Simulation summary

Within r2SCAN+rVV10, MoTcBr₇ (C2/m) is found to have a volume of 27.3 Å³ per atom. CoSc₂ZrO₆ (I4/mmm) was studied in r2SCAN+U, where its volume equals 15.6 Å³ per atom. Ti₂Ni₃As₄ (Pm) was studied in r2SCAN+rVV10, where its volume equals 14.8 Å³ per atom. Y₂Sc₂ZrP₃ (P2₁/c) was studied in r2SCAN+rVV10, where its volume equals 20.0 Å³ per atom. Within DFT (r2SCAN), TiGe5 (P21/m) is found to have a volume of 20.3 Å³ per atom. V₂O₅ (Cm) was studied in r2SCAN+rVV10, where its volume equals 12.6 Å³ per atom. Experiment gives V2O5 (Pmmn) a volume of 12.65 Å³/atom (diffraction). Tl₅Si₂ (Cmmm) was studied in DFT (r2SCAN), where its volume equals 27.3 Å³ per atom. Ge₃MoN₃ (P-3m1) was studied in DFT (r2SCAN), where its volume equals 13.3 Å³ per atom. Within DFT (r2SCAN), Fe₄Co₄C (I4/mmm) is found to have a volume of 11.1 Å³ per atom. BaAg₂MnO₆ (P4/nmm) was studied in DFT (r2SCAN), where its volume equals 14.2 Å³ per atom. Within DFT (r2SCAN), Lu₂RuO₅ (C2/c) is found to have a volume of 12.3 Å³ per atom. Within r2SCAN+rVV10, Sr₂PdO₃ (Immm) is found to have a volume of 14.9 Å³ per atom. In experiments on it, the volume is 15.10 Å³/atom (diffraction).